Simulation summary

1. Co2Au5Si [No. 55]: PBEsol+DMFT largest long-lived d-shell local moment in the paramagnetic state 0.687 μB, instantaneous d-shell moment (maximum over sites) 1.519 μB, ratio of the quasiparticle effective mass to the band mass 2.261
2. double perovskite Sr2FeNbO6 [No. 87]: DFT-PBEsol (remark: not the ground state) enthalpy of formation -2.6 eV per atom
3. Be2Mg3Se2Te3 [No. 160], +1% (0001) biaxial strain: DFT-r2SCAN theoretical minimum vertical band gap 1.982 eV
4. Li3ClI2 [Imm2]: DFT-HSE06 (remark: doubtful: it includes the strain energy of another functional's geometry) enthalpy of formation -1.6 eV per atom
5. CaMn2O5 [Pmmn], on the lattice of CaV2O5: PBEsol+DMFT largest long-lived d-shell local moment in the paramagnetic state 2.850 μB, instantaneous d-shell moment (maximum over sites) 3.071 μB
6. CrSe [No. 194]: PBEsol+SOC magnetic moment per atom 1.7 Bohr magnetons per atom
7. InGa6Sb4As3 [No. 160]: DFT-HSE06 (remark: doubtful: it includes the strain energy of another functional's geometry) enthalpy of formation -0.3 eV per atom
8. AgLiMnAsTe4 [I-4]: DFT-r2SCAN volume 31 Å3/atom
9. NbRu2Al3 [P4/mmm]: DFT-PBEsol density of electronic states g(E) within roughly 0.2 eV on either side of the Fermi level 0.742 states/eV per atom
10. Cd2HgZnS4 [No. 6], +3% (001) biaxial strain: SevenNet-l3i5+D3(BJ) (machine-learned potential) elastic strain energy 9.963 meV per atom, mean in-plane stress σ∥ (positive = tensile) 2.242 GPa
11. ScCl3 [No. 59]: MACE-MPA-0+D3(BJ) (machine-learned potential) volume 25 Å3/atom; vs experimental value: ScCl3 (R-3): volume = 26.11 Å³/atom (293 K, diffraction)
12. Sr2Os4GeP3 [No. 38], at 12 GPa: DFT-PBEsol density of electronic states g(E) within roughly 0.2 eV on either side of the Fermi level 0.386 states/eV per atom
13. C8H8BrNO2 [No. 4], [100]–[010] shear strain: +6.75%: DFT-r2SCAN (remark: doubtful) me* 4.67 m_0
14. Ag2AsOF5 [No. 44], -2% (001) biaxial strain: DFT-PBEsol median optical transition energy E_med 9.154 eV, elastic strain energy 3.719 meV per atom, mean in-plane stress σ∥ (positive = tensile) -1.481 GPa
15. Tl5Sn3 [P4/mmm]: TM enthalpy of formation 0.0 eV per atom
16. C2H8Cl2N4S2Zn [P-1]: rVV10 lowest optical-branch frequency at the BZ center (negative for an imaginary mode) 41.70 cm-1
17. B2 VRu [No. 221]: r2SCAN+rVV10 volume 13 Å3/atom; vs experimental value: volume = 13.50 Å³/atom (diffraction)
18. SrGaSiH [No. 156], +2.4% (10-10) biaxial strain: MS2 volume 20 Å3/atom; vs experimental value: unstrained SrGaSiH (P3m1): volume = 19.00 Å³/atom (diffraction)
19. CrFeAl [No. 107]: SevenNet-l3i5 (machine-learned potential) (remark: doubtful: it relaxed to a cell whose proportions differ from the given one's by over 8%) bulk modulus K 175 GPa
20. PbPtO4 [No. 109]: DFT-PBEsol (remark: doubtful: the gap is so narrow that the bands may be inverted) me* 0.37 m_0
21. Nb2S3Te, sheet, -0.8% uniaxial strain along a shortest lattice vector: mBEEF density of electronic states g(E) within roughly 0.2 eV on either side of the Fermi level 0.751 states/eV per atom, elastic strain energy 0.671 meV per atom, uniaxial stress as force per unit width (positive for tension) -0.448 N/m
22. MnBeZn2S4 [No. 121], in the MgBeZn2S4 lattice: DFT-PBEsol magnetic moment per atom 0.6 Bohr magnetons per atom
23. AuAg2InSn4 [No. 164]: MACE-MPA-0 (machine-learned potential) enthalpy of formation 0.0 eV per atom
24. Zr4NbCN4 [No. 160], +1.2% (0001) biaxial strain: BEEF-vdW theoretical band gap Eg 0.0 eV
25. ordered Mg1.5Hg0.5Ag [No. 123]: SevenNet-0 (machine-learned potential) lowest optical-branch frequency at the BZ center (negative for an imaginary mode) 45.49 cm-1
26. Mg5BeNiSe8 [No. 71]: r2SCAN+rVV10 enthalpy of formation -1.0 eV per atom
27. Ir2P5O12 [No. 12]: SevenNet-0 (machine-learned potential) lowest optical-branch frequency at the BZ center (negative for an imaginary mode) -217.3 cm-1
28. LaIBr [P21/m]: HSE06+D3(BJ) volume 34 Å3/atom
29. MgCd2SnO4 [No. 44], at 5 GPa: DFT-r2SCAN longest Mg bond length in the first coordination shell 1.994 angstrom, relative change in volume ΔV/V0 -16.55 %
30. Ti2AuAg [I4/mmm]: EAM (force field) modulus of rigidity (Hill average) 27.69 GPa, VRH-averaged elastic modulus E 77.11 GPa, Poisson's ratio (Hill) 0.392, longitudinal acoustic velocity (polycrystalline average) 4.085 km s⁻¹, S-wave velocity of the polycrystalline material 1.719 km s⁻¹, Debye temperature (elastic) 221.9 K
31. perovskite KNiF3, +1.5% (001) biaxial strain, out-of-plane dimension fixed: WC theoretical band gap Eg 1.3 eV; vs experimental value: unstrained KNiF3 (cubic perovskite, Pm-3m): band gap = 6.2 eV (approximate value)
32. Nb5Mo3 [No. 123], uniaxial ε_[001] = -2.4%, ε⊥ = 0: DFT-r2SCAN density of electronic states g(E) within roughly 0.2 eV on either side of the Fermi level 0.779 states/eV per atom, elastic strain energy 11.87 meV per atom, applied uniaxial stress (σ > 0 for tension) -8.956 GPa